[revPBE] chalcopyrite MgSiN2 [I-42d], +1% uniaxial strain along [001], other dimensions held: calculated band-gap energy = 3.46 eV; vs experiment: unstrained MgSiN2 (wurtzite-type superstructure, orthorhombic, Pna21): band gap 5.6 eV (powder, X-ray absorption and emission spectroscopy)
[GFN1-xTB (tight binding)] ordered Ge1.5Si0.5C [P3m1], under an applied pressure of 8 GPa: electronic density of states near the Fermi level (within about 0.2 eV) = 0.494 states/eV per atom